Calculated properties

compound	symmetry	system	method	remark	static dielectric constant	measured
hexagonal ordered W₀.₅Mo₀.₅Se₂	P6̄m2	biaxial ε_∥ = -1.2%, (0001) plane	PBE+D3(BJ)	-	14	-
rhombohedral Sr₂NCl (strontium nitride chloride)	R3̄m	-	DFT-PBE	-	16	-
orthorhombic tridymite (silicon(IV) oxide)	C222₁	+2.4% biaxial strain parallel to (001), zero out-of-plane strain	DFT-PBE	-	4	unstrained SiO2 (amorphous, vitreous silica): static permittivity = 4
tetragonal ordered Ga₀.₅Al₀.₅P	P4̄m2	biaxial ε_∥ = +2%, (001) plane	DFT-PBE	-	12	-
MgZn2S3	Imm2	-	DFT-PBEsol	-	8	-
c-boron nitride	-	+2% biaxial strain parallel to (001), zero out-of-plane strain	DFT-PBE	-	7	unstrained BN (F-43m): static permittivity = 7.1 (300 K, infrared reflectivity)
monoclinic ordered Sn₀.₅Ge₀.₂₅Si₀.₂₅O₂	P2/m	biaxial ε_∥ = -2%, (001) plane	DFT-PBEsol	-	13	-
tetragonal PbTiO₂Se	P4mm	-	DFT-PBEsol	doubtful	75	-
tetragonal PbTiO3	P4mm	-	DFT-PBEsol	doubtful	78	static permittivity = 200 (ceramic, approximate)
sphalerite-type cadmium(II) telluride	-	-	DFT-PBEsol	doubtful	12	static permittivity = 10.2 (zincblende, 300 K)
antifluorite dilithium selenide	-	biaxial ε_∥ = +1%, (110) plane	DFT-PBE	-	8	-
SnGeO4	Cmmm	on the lattice of TiGeO4	DFT-PBEsol	-	12	-
rhombohedral GaP (gallium monophosphide)	R3̄m	at 8 GPa	DFT (LDA)	-	13	GaP (zincblende, F-43m) at ambient pressure: static permittivity = 11.1 (298 K)
NaCl-type calcium monotelluride	-	-	DFT (LDA)	-	12	-
orthorhombic ordered Ge₀.₅Si₀.₅O₂	Cmmm	biaxial ε_∥ = -0.5%, (100) plane	DFT-PBE	-	13	-
CdI2-type magnesium dibromide	-	biaxial ε_∥ = -1%, (0001) plane	PBE+D3(BJ)	-	6	-